Relaxed structures from a DFT study of α-Ga2O3 (R-3c) with Sb on 6.25% of the Ga sites (2.6×10²¹ cm⁻³); periodic array of neutral dopants, at the undoped r2SCAN lattice

They can include metastable forms, forms that only their symmetry keeps from distorting, and reference structures, such as a clean host or a free molecule. Many lattices were held, and may come from another functional.

A doped cell (Ga15SbO24), relaxed in r2SCAN on the undoped crystal's lattice:
{"group": "R3", "cell": {"a": 9.971, "c": 13.444}, "sites": [["Ga", "3a", 0, 0, 0.1433], ["Ga", "3a", 0, 0, 0.3532], ["Ga", "3a", 0, 0, 0.646], ["Ga", "9b", 0.0001, 0.4991, 0.8565], ["Ga", "9b", 0.0028, 0.4977, 0.3563], ["Ga", "9b", 0.0082, 0.504, 0.1454], ["Ga", "9b", 0.1688, 0.8278, 0.9798], ["O", "9b", 0.0026, 0.1501, 0.249], ["O", "9b", 0.0107, 0.1734, 0.5834], ["O", "9b", 0.0136, 0.8335, 0.0799], ["O", "9b", 0.0154, 0.6811, 0.5816], ["O", "9b", 0.0189, 0.3365, 0.085], ["O", "9b", 0.136, 0.4539, 0.5843], ["O", "9b", 0.1571, 0.1541, 0.7493], ["O", "9b", 0.1687, 0.6825, 0.0822], ["Sb", "3a", 0, 0, 0.8709]]}
